Calculated properties

Crystal & Symmetry & System & experiment & Functional & Remark & Result \\
\hline
ZrNi$_2$Si$_2$ & I4/mmm, #139 & Fe on the Ni site, 1/10 substitution & - & HSE & - & density of states N(E) averaged over approximately E$_F$ ± 0.4 eV 0.378 states/eV per atom \\
NiAl5 & P4/mmm & (110) surface, 3.9 Å film & - & LDA & doubtful & density of states N(E) averaged over approximately E$_F$ ± 0.2 eV 0.420 states/eV per atom \\
LiSnS2 & R-3m & (11-20) surface, 9.4 Å film & - & optPBE-vdW & doubtful: it includes the strain energy of another functional's geometry & γ$_{surf}$ 0.31 J/m^2 \\
(010) La$_3$Pd$_2$Sn$_4$ surface & C2/m, #12 & 7.0 Å thick film & - & HSE & - & vacuum work function 3.70 eV \\
(11$\bar{2}$0) CrMoCN surface & P$\bar{3}$m1, #164 & 4.1 Å thick film & - & r2SCAN+rVV10 & - & density of states N(E) averaged over approximately E$_F$ ± 0.2 eV 0.719 states/eV per atom \\
Hf$_4$Zr$_3$C$_2$N$_5$ & P1, #1 & - & - & GGA-PBEsol & - & density of states N(E) averaged over approximately E$_F$ ± 0.4 eV 0.273 states/eV per atom \\
CaNi$_2$In$_2$ & P$\bar{1}$, #2 & - & - & HISS & doubtful: it relaxed to a cell whose proportions differ from the given one's by over 8% & calculated band gap 0.00 eV \\
IrIn$_2$BiO$_8$ & Cmmm, #65 & - & - & mBEEF & not the ground state & density of states N(E) averaged over approximately E$_F$ ± 0.4 eV 0.141 states/eV per atom; spin polarization around the Fermi energy 35.85 %; largest single-site spin moment (m$_{max}$) 1.091 Bohr magnetons \\
ordered Al$_{0.875}$In$_{0.125}$P & P$\bar{3}$m1, #164 & - & - & HSE & - & calculated band gap 0.00 eV \\
Sc$_4$CSb$_2$ & I4/mmm, #139 & Bi on the Sb site, 1/10 substitution & - & r2SCAN+SOC & doubtful: it includes the strain energy of another functional's geometry & energy of substitution 0.67 eV \\
WPdNi$_2$Ge$_2$ & P4mm, #99 & neutral interstitial B, 24-site supercell, all Δμ = 0 relative to the elemental phases & - & HSE & doubtful: it includes the strain energy of another functional's geometry & energy of formation 0.63 eV \\
W$_2$Mo$_4$C$_5$Si & P3m1, #156 & - & - & HSEsol & - & density of states N(E) averaged over approximately E$_F$ ± 0.4 eV 0.243 states/eV per atom \\
(110) YTaN$_2$O surface & Pnma, #62 & 9.2 Å thick film & bulk YTaN2O (alloy, Pnma): band gap 2.1 eV (diffuse reflectance) & HSE & - & calculated minimum vertical band gap 3.063 eV \\
CuAg$_3$Ge$_2$S$_6$ & P1, #1 & - & - & GGA-PBEsol & - & cell volume per atom 20.6 Å³/atom \\
(11$\bar{2}$0) PdCuSn$_2$ surface & P$\bar{3}$m1, #164 & 4.1 Å thick film & - & GGA-PBEsol & doubtful & density of states N(E) averaged over approximately E$_F$ ± 0.2 eV 0.428 states/eV per atom \\
(100) Pt$_4$Cu$_5$ surface & I4/mmm, #139 & 7.9 Å thick film & - & HSE & doubtful & density of states N(E) averaged over approximately E$_F$ ± 0.2 eV 0.338 states/eV per atom \\
ZrGeO$_4$ & I4$_1$/a, #88 & Cu on the Ge site, 1/4 substitution & - & optB88-vdW & - & net μ$_{spin}$ per cell 1 Bohr magnetons; largest single-site spin moment (m$_{max}$) 0.320 Bohr magnetons \\
(100) YTi$_2$Ir$_2$ surface & I4/mmm, #139 & 4.2 Å thick film & - & r²SCAN & - & vacuum work function 3.83 eV \\
BaSr$_2$Cu & R3m, #160 & K on the Sr site (site 2 of 2), 1/14 substitution & - & GGA-PBEsol & - & density of states N(E) averaged over approximately E$_F$ ± 0.4 eV 1.036 states/eV per atom \\
(001) NaSO$_4$ surface & P$\bar{1}$, #2 & 5.8 Å thick film & - & GGA-PBEsol & - & electron affinity (EA) 3.25 eV \\
NbNi14Zn & P4/mmm & - & - & r²SCAN & - & density of states N(E) averaged over approximately E$_F$ ± 0.4 eV 0.968 states/eV per atom; spin polarization around the Fermi energy -66.52 %; largest single-site spin moment (m$_{max}$) 0.984 Bohr magnetons \\
AuSn$_3$ & C2, #5 & neutral Sn-on-Au antisite, Sn-rich case, periodic cell with 32 atoms & - & HSE & doubtful: it includes the strain energy of another functional's geometry & energy of formation 1.03 eV \\
(100) Cs$_2$GeCl$_4$Br$_2$ surface & I4/mmm, #139 & 11.1 Å thick film & - & PET-OMAD-S (machine-learned potential) & - & γ$_{surf}$ 0.09 J/m^2 \\
Mg$_2$NiIn$_8$ & P4/mmm, #123 & neutral interstitial C, 33-site supercell, all Δμ = 0 relative to the elemental phases & - & GGA-PBEsol & - & energy of formation 2.66 eV \\